DFT results

Task: estimate the DFT (PBEsol) result for LaSmMn2Ga2 (space group P4mm, no. 99) ((1,1) superlattice).
Answer: density 7.215 g/cm^3, mean nearest-neighbor separation 2.702 Å, a-axis lattice constant 4.210 Å, length of lattice vector c 6.993 Å, avg. distance from Sm to its 9 NNs 3.157 Å and avg. distance from La to its 9 NNs 3.152 Å

Q: What does r²SCAN+D3(BJ) give for TaSeS (space group R3m, no. 160) ((4,4) superlattice)?
A: The density is 7.809 g/cm^3, the mean nearest-neighbor separation is 2.530 Å, the a-axis lattice constant is 3.383 Å, the length of lattice vector c is 75.15 Å, the avg. distance from Se to its 3 NNs is 2.579 Å and the avg. distance from S to its 3 NNs is 2.483 Å.

Q: What does DFT (r2SCAN) give for Mo3W3Ge2 (space group R-3, no. 148) ((2,2) superlattice)?
A: The density is 13.45 g/cm^3, the mean nearest-neighbor separation is 2.541 Å, the a-axis lattice constant is 7.004 Å, the length of lattice vector c is 17.17 Å, the avg. distance from Mo to its 14 NNs is 2.880 Å and the avg. distance from W to its 14 NNs is 2.878 Å.

Task: estimate the DFT (r2SCAN) result for La2TaNbO8 (space group Cm, no. 8) ((2,2) superlattice).
Answer: density 6.875 g/cm^3, mean nearest-neighbor separation 2.020 Å, a-axis lattice constant 14.68 Å, b 3.951 Å, length of lattice vector c 11.32 Å and angle β between the conventional lattice vectors a and c 90.01 °

Q: What does DFT (r2SCAN) give for TaNbGaC (space group Pm, no. 6) ((1,1) superlattice)?
A: The density is 10.33 g/cm^3, the mean nearest-neighbor separation is 2.334 Å, the a-axis lattice constant is 5.375 Å, the b is 3.101 Å, the length of lattice vector c is 7.088 Å and the angle β between the conventional lattice vectors a and c is 104.6 °.

Q: What does DFT (r2SCAN) give for Li2AgSb (space group F-43m, no. 216)?
A: The density is 5.623 g/cm^3, the mean nearest-neighbor separation is 2.858 Å, the a-axis lattice constant is 6.601 Å and the avg. distance from Ag to its 8 NNs is 2.858 Å.
As measured, it has a = 6.583 Å (diffraction).

Q: What does DFT (r2SCAN) give for Ir3Rh3Sn2 (space group R-3m, no. 166) ((1,1) superlattice)?
A: The density is 15.17 g/cm^3, the mean nearest-neighbor separation is 2.790 Å, the a-axis lattice constant is 5.580 Å, the length of lattice vector c is 13.67 Å, the avg. distance from Rh to its 12 NNs is 2.790 Å and the avg. distance from Ir to its 12 NNs is 2.790 Å.

Q: What does hybrid DFT (HSE06) give for Sr2CeZrN4 (space group P2/m) (1 + 1 superlattice)?
A: The density is 6.146 g/cm^3, the mean nearest-neighbor separation is 2.395 Å, the a-axis lattice constant is 6.036 Å, the b is 3.489 Å, the length of lattice vector c is 6.262 Å and the angle β between the conventional lattice vectors a and c is 108.6 °.

Task: estimate the DFT (PBEsol) result for Ni6MnBi (space group Fm-3m) (1 + 1 superlattice).
Answer: density 10.53 g/cm^3, mean nearest-neighbor separation 2.580 Å, a-axis lattice constant 7.296 Å, avg. distance from Bi to its 12 NNs 2.580 Å and avg. distance from Mn to its 12 NNs 2.580 Å

Q: What does DFT (r2SCAN) give for TaNbPd (space group P4/mbm, no. 127) ((1,1) superlattice)?
A: The density is 12.11 g/cm^3, the mean nearest-neighbor separation is 2.658 Å, the a-axis lattice constant is 6.386 Å, the length of lattice vector c is 5.116 Å, the avg. distance from Ta to its 15 NNs is 3.097 Å and the avg. distance from Nb to its 15 NNs is 3.103 Å.

Q: What does DFT (r2SCAN) give for Hf2Ni8AgHg (space group Pmn21, no. 31) ((2,2) superlattice)?
A: The density is 12.08 g/cm^3, the mean nearest-neighbor separation is 2.520 Å, the a-axis lattice constant is 4.799 Å, the b is 9.593 Å, the length of lattice vector c is 6.777 Å and the avg. distance from Hg to its 16 NNs is 2.851 Å.

Task: estimate the DFT (PBEsol) result for Hf2RuRh (space group P4/mmm) (3 + 3 superlattice).
Answer: density 13.90 g/cm^3, mean nearest-neighbor separation 2.786 Å, a-axis lattice constant 3.198 Å, length of lattice vector c 19.65 Å, avg. distance from Rh to its 8 NNs 2.805 Å and avg. distance from Ru to its 8 NNs 2.780 Å

Task: estimate the DFT (PBEsol) result for VCrPt2 (space group P4/mmm, no. 123) ((4,4) superlattice).
Answer: density 15.15 g/cm^3, mean nearest-neighbor separation 2.653 Å, a-axis lattice constant 2.653 Å, length of lattice vector c 30.72 Å, avg. distance from V to its 12 NNs 2.688 Å and avg. distance from Cr to its 12 NNs 2.659 Å

Task: estimate the DFT (PBEsol) result for Rh3Ni (space group Pm-3m, no. 221).
Answer: density 11.84 g/cm^3, mean nearest-neighbor separation 2.631 Å, a-axis lattice constant 3.721 Å and avg. distance from Ni to its 12 NNs 2.631 Å

Q: What does DFT (r2SCAN) give for HfRh2AsP (space group P3m1, no. 156) ((3,3) superlattice)?
A: The density is 9.980 g/cm^3, the mean nearest-neighbor separation is 2.426 Å, the a-axis lattice constant is 3.938 Å, the length of lattice vector c is 18.22 Å, the avg. distance from P to its 7 NNs is 2.500 Å and the avg. distance from As to its 7 NNs is 2.555 Å.

Task: estimate the DFT (r2SCAN) result for Cu2InAlS2TeSe (space group P1, no. 1) ((3,3) superlattice).
Answer: density 4.960 g/cm^3, mean nearest-neighbor separation 2.367 Å, a-axis lattice constant 5.649 Å, b 5.669 Å, length of lattice vector c 17.35 Å and avg. distance from Se to its 4 NNs 2.493 Å